Calculated properties

KNaH2S2 (No. 6)
functional: PBE
remark: without LO-TO splitting
highest-frequency Γ mode without LO–TO splitting: 2570 cm⁻¹

SrAl2HfO6 (No. 123), pressure: 6 GPa
functional: PBE
remark: without LO-TO splitting
highest-frequency Γ mode without LO–TO splitting: 860 cm⁻¹

ZnTe (No. 216)
functional: PBEsol
remark: without LO-TO splitting
highest-frequency Γ mode without LO–TO splitting: 186 cm⁻¹
measured: highest zone-centre phonon 177 cm⁻¹ (zinc blende, single crystal, 300 K, off-resonance Raman)

InGaAlSb3 (No. 156), +1% equibiaxial strain in (0001)
functional: PBE
remark: without LO-TO splitting
highest-frequency Γ mode without LO–TO splitting: 299 cm⁻¹

SnGe2O6 (C2/c), -0.5% biaxial strain in the (001) plane
functional: rigid-ion Morse (force field)
remark: without LO-TO splitting
highest-frequency Γ mode without LO–TO splitting: 1027 cm⁻¹

w-InN
functional: PBE
remark: without LO-TO splitting
highest-frequency Γ mode without LO–TO splitting: 541 cm⁻¹
measured: InN (F-43m): highest zone-centre phonon 457 cm⁻¹ (film, Raman scattering)

Co2PdSi6 (No. 139)
functional: SevenNet-0 (machine-learned potential)
remark: without LO-TO splitting
highest-frequency Γ mode without LO–TO splitting: 382 cm⁻¹

InGa2As3 (No. 44)
functional: GFN1-xTB (tight binding)
remark: without LO-TO splitting
highest-frequency Γ mode without LO–TO splitting: 253 cm⁻¹

ScGaO3 (No. 155), +2.4% equibiaxial strain in (0001)
functional: SevenNet-l3i5 (machine-learned potential)
remark: without LO-TO splitting
highest-frequency Γ mode without LO–TO splitting: 602 cm⁻¹

B1 HfC, pressure: 5 GPa
functional: PBEsol
remark: without LO-TO splitting
highest-frequency Γ mode without LO–TO splitting: 470 cm⁻¹

trigonal Te (No. 152), uniaxial strain ε = -4.5% along [1-100]
functional: PBEsol+D4
remark: without LO-TO splitting
highest-frequency Γ mode without LO–TO splitting: 126 cm⁻¹
measured: unstrained Te (P3221): highest zone-centre phonon 141 cm⁻¹ (Raman at room temperature)

K2PtSeS (No. 47)
functional: LDA
remark: without LO-TO splitting
highest-frequency Γ mode without LO–TO splitting: 347 cm⁻¹

NbMo3 (No. 10)
functional: PBEsol
remark: without LO-TO splitting
highest-frequency Γ mode without LO–TO splitting: 266 cm⁻¹

CuInSSe (No. 9)
functional: SevenNet-0 (machine-learned potential)
remark: without LO-TO splitting
highest-frequency Γ mode without LO–TO splitting: 264 cm⁻¹

NbCu (No. 187)
functional: MACE-MPA-0 (machine-learned potential)
remark: without LO-TO splitting
highest-frequency Γ mode without LO–TO splitting: 194 cm⁻¹

ε-InSe (P-6m2), -2.4% biaxial strain in the (0001) plane
functional: PBE+D3(BJ)
remark: without LO-TO splitting
highest-frequency Γ mode without LO–TO splitting: 232 cm⁻¹
measured: unstrained InSe (P-6m2): highest zone-centre phonon 226 cm⁻¹ (Raman scattering)

ordered GaTe0.5S0.5 (No. 123)
functional: PBEsol
remark: without LO-TO splitting
highest-frequency Γ mode without LO–TO splitting: 196 cm⁻¹

InCuOTe (No. 25)
functional: PBE
remark: without LO-TO splitting
highest-frequency Γ mode without LO–TO splitting: 399 cm⁻¹

rock-salt ScN
functional: PBE
remark: without LO-TO splitting
highest-frequency Γ mode without LO–TO splitting: 282 cm⁻¹
measured: ScN (Fm-3m): highest zone-centre phonon 340.7 cm⁻¹ (film, spectroscopic ellipsometry)

LaYO3 (P-3m1), +1% biaxial strain in the (10-10) plane
functional: MACE-MPA-0 (machine-learned potential)
remark: without LO-TO splitting
highest-frequency Γ mode without LO–TO splitting: 551 cm⁻¹

In2GaAlO6 (No. 187), +1.6% uniaxial deformation along [0001], cell otherwise fixed
functional: PBE
remark: without LO-TO splitting
highest-frequency Γ mode without LO–TO splitting: 662 cm⁻¹

AgHgAsTe3 (No. 9)
functional: SevenNet-l3i5 (machine-learned potential)
remark: without LO-TO splitting
highest-frequency Γ mode without LO–TO splitting: 174 cm⁻¹

delafossite CuInO2 (No. 166)
functional: PW91
remark: without LO-TO splitting
highest-frequency Γ mode without LO–TO splitting: 630 cm⁻¹
measured: highest zone-centre phonon 678 cm⁻¹ (3-layer polytype, powder, Raman)

SnPtS2Se2 (P2/m)
functional: MACE-MPA-0+D3(BJ) (machine-learned potential)
remark: without LO-TO splitting
highest-frequency Γ mode without LO–TO splitting: 300 cm⁻¹

tetragonal YOCl (No. 129), +1.5% equibiaxial strain in (001)
functional: PBEsol
remark: without LO-TO splitting
highest-frequency Γ mode without LO–TO splitting: 501 cm⁻¹

Zr2VCN2 (P-3m1)
functional: SevenNet-0 (machine-learned potential)
remark: without LO-TO splitting
highest-frequency Γ mode without LO–TO splitting: 517 cm⁻¹

tetragonal LaOBiS2, +1.5% uniaxial deformation along [110], cell otherwise fixed
functional: PBE+D3(BJ)
remark: without LO-TO splitting
highest-frequency Γ mode without LO–TO splitting: 485 cm⁻¹

ordered AlP0.5As0.5 (No. 160)
functional: GFN1-xTB (tight binding)
remark: without LO-TO splitting
highest-frequency Γ mode without LO–TO splitting: 393 cm⁻¹

ReMoO6 (No. 10)
functional: PET-OMat-S (machine-learned potential)
remark: without LO-TO splitting
highest-frequency Γ mode without LO–TO splitting: 918 cm⁻¹

wurtzite GaN
functional: GFN1-xTB (tight binding)
remark: without LO-TO splitting
highest-frequency Γ mode without LO–TO splitting: 462 cm⁻¹
measured: highest zone-centre phonon 692 cm⁻¹ (300 K, inelastic x-ray scattering)

InGaPAs (No. 160), -1.2% equibiaxial strain in (0001)
functional: LDA
remark: without LO-TO splitting
highest-frequency Γ mode without LO–TO splitting: 326 cm⁻¹

WS3 (No. 221), (001)-plane biaxial strain: +4.5%, cell clamped out of plane
functional: PBEsol
remark: without LO-TO splitting
highest-frequency Γ mode without LO–TO splitting: 347 cm⁻¹